Simulation summary

Task: estimate the GGA-PBEsol result for Al2TaNbO8 (space group C2, #5).
Answer: volume 9.4 Å³ per atom

Q: What does GFN1-xTB (tight binding) give for GaAl2P2As (space group Imm2) (+3% shear strain between [001] and [100]) (remark: without LO-TO splitting)?
A: The highest phonon wavenumber at q = 0 (without LO–TO splitting) is 399 cm⁻¹.

Q: What does GGA-PBE give for HZO (space group P21, #4) (-1.6% biaxial strain in the (100) plane)?
A: The volume is 11.6 Å³ per atom.

Task: estimate the PBE+U result for Mn3Co4AgO12 (space group Im-3, #204).
Answer: formation energy from the elements -1.35 eV atom⁻¹

Q: What does GGA-PBE give for BAlP2 (space group P-4m2, #115) (remark: without LO-TO splitting)?
A: The highest phonon wavenumber at q = 0 (without LO–TO splitting) is 656 cm⁻¹.

Q: What does GGA-PBEsol give for 2H-gallium phosphide (+1% biaxial strain in the (10-10) plane)?
A: The lowest zone-centre optic mode frequency (negative when imaginary) is 75.23 cm⁻¹.

Task: estimate the HSE result for an atomically thin sheet of germanium selenide.
Answer: computed direct gap E_g,dir 1.258 eV

Task: estimate the GGA-PBE result for AuAgSn3 (space group C2, #5) (+1.5% uniaxial strain along [100]).
Answer: electronic DOS in a window of about ±0.2 eV centered on the Fermi energy 0.366 states/eV per atom

Task: estimate the SevenNet-l3i5 (machine-learned potential) result for Al3InO6 (space group R3, #146).
Answer: incompressibility 202 GPa

Q: What does GGA-PBE give for wolframite nickel tungstate (+1.5% biaxial strain in the (001) plane, other dimensions held)?
A: The harmonic average of the effective mass of holes over crystal directions is 2.538 m_0, the maximum local spin moment is 1.571 μ_B, the E(ε) − E(0) is 4.449 meV atom⁻¹ and the mean in-plane normal stress in the tension-positive convention is 4.652 GPa.
Experimentally, unstrained NiWO4 (P2/c) has an ordered moment of 2.25 μB (single crystal, for Ni, single-crystal neutron diffraction).

Q: What does PBE+D3(BJ) give for TiSnS4 (space group P3m1) (+1% biaxial strain in the (0001) plane)?
A: The volume is 20.9 Å³ per atom.

Q: What does GGA-PBEsol give for HgZn3Se2Te2 (space group Pmm2, #25) (+0.5% uniaxial strain along [100])?
A: The lattice parameter a is 4.232 Å, the lattice parameter b is 4.231 Å, the lattice parameter c is 11.93 Å, the crystallographic density D_x is 6.294 g cm⁻³, the average nearest-neighbor distance ⟨d_NN⟩ is 2.540 Å and the d_min(Zn–first shell) is 2.482 Å.